Computed values

Task: estimate the PBEsol0 result for Ga7BAs4Sb4 (Amm2).
Answer: calculated max. energy gap near E_F 1.318 eV and calculated electronic gap between occupied and empty levels 1.318 eV

Q: What does HISS give for YInZnS3 (Cmcm)?
A: The calculated max. energy gap near E_F is 2.858 eV and the calculated electronic gap between occupied and empty levels is 2.858 eV.

Task: estimate the GW (G0W0 from r2SCAN) result for TlCdF2Cl (P4mm).
Answer: calculated max. energy gap near E_F 4.837 eV and calculated electronic gap between occupied and empty levels 4.837 eV

Task: estimate the DD-RSH-CAM result for RbScCr2O8 (C2/m, monoclinic).
Answer: calculated max. energy gap near E_F 5.873 eV and calculated electronic gap between occupied and empty levels 5.873 eV

Q: What does DFT-HSE06 give for a neutral Zn-on-Mg antisite in MgZnHfO4 (Imma) (28-atom cell)?
A: The calculated max. energy gap near E_F is 4.545 eV and the calculated electronic gap between occupied and empty levels is 4.545 eV.

Measurements on undoped MgTa2O6 (P42/mnm) find a band gap of 4.28 eV (absorption edge in optical transmission).
Q: What does DFT-PBEsol give for a gold-on-magnesium substitution in trirutile-type MgTa2O6 (substituted fraction x = 1/4)?
A: The calculated max. energy gap near E_F is 0.829 eV and the calculated electronic gap between occupied and empty levels is 0.000 eV.

Task: estimate the r2SCAN+D3(BJ)-ATM result for a neutral gold-site vacancy in NaAuO2 (Cmcm, orthorhombic) (48-atom host supercell).
Answer: calculated max. energy gap near E_F 1.211 eV and calculated electronic gap between occupied and empty levels 0.000 eV

Experiment gives ZnGeN2 (Pna21) a band gap of 3.3 eV (orthorhombic).
Q: What does r2SCAN+D3(BJ)-ATM give for orthorhombic ZnGeN2 (Pna21)?
A: The calculated max. energy gap near E_F is 2.296 eV and the calculated electronic gap between occupied and empty levels is 2.296 eV.

Task: estimate the DD-r2SCANH result for Zn8SSeTe6 (Pmm2, orthorhombic).
Answer: calculated max. energy gap near E_F 2.250 eV and calculated electronic gap between occupied and empty levels 2.250 eV

Measurements on undoped Bi2S3 (Pnma) find a band gap of 1.3 eV (298 K).
Q: What does DFT-HSE06 give for a neutral sulfur-site vacancy (2-fold site) in Bi2S3 (P-1, triclinic) (30-atom host supercell) (remark: doubtful)?
A: The calculated max. energy gap near E_F is 0.686 eV.

Q: What does DFT-HSE06 give for Lu2MnSe4 (I41/amd, tetragonal)?
A: The calculated max. energy gap near E_F is 1.753 eV, the calculated electronic gap between occupied and empty levels is 1.753 eV and the largest on-site spin moment is 4.588 μ_B.

Task: estimate the DFT-HSE06 result for Ge substituting for B in NaBC (P-6m2) (1 in 12).
Answer: calculated max. energy gap near E_F 0.738 eV and calculated electronic gap between occupied and empty levels 0.000 eV

Task: estimate the DFT-r2SCAN result for a silicon-on-indium substitution (site 2 of 2) in ScIn2GaN4 (R3m, rhombohedral) (substituted fraction x = 1/8).
Answer: calculated max. energy gap near E_F 0.831 eV and calculated electronic gap between occupied and empty levels 0.000 eV

Task: estimate the DFT-HSE06 result for Bi substituting for Te (site 4 of 7) in Cd2Hg4ZnTe7 (Cm) (1 in 21).
Answer: calculated max. energy gap near E_F 0.265 eV and calculated electronic gap between occupied and empty levels 0.000 eV

Q: What does DFT-HSE06 give for a neutral indium-site vacancy (site 1 of 6) in In6GaP4As3 (P1, triclinic) (28-atom host supercell)?
A: The calculated max. energy gap near E_F is 0.396 eV and the calculated electronic gap between occupied and empty levels is 0.000 eV.

Q: What does M08-HX give for the neutral magnesium self-interstitial in MgZn3W4O16 (P2, monoclinic) (24-atom host supercell) (remark: doubtful)?
A: The calculated max. energy gap near E_F is 4.355 eV.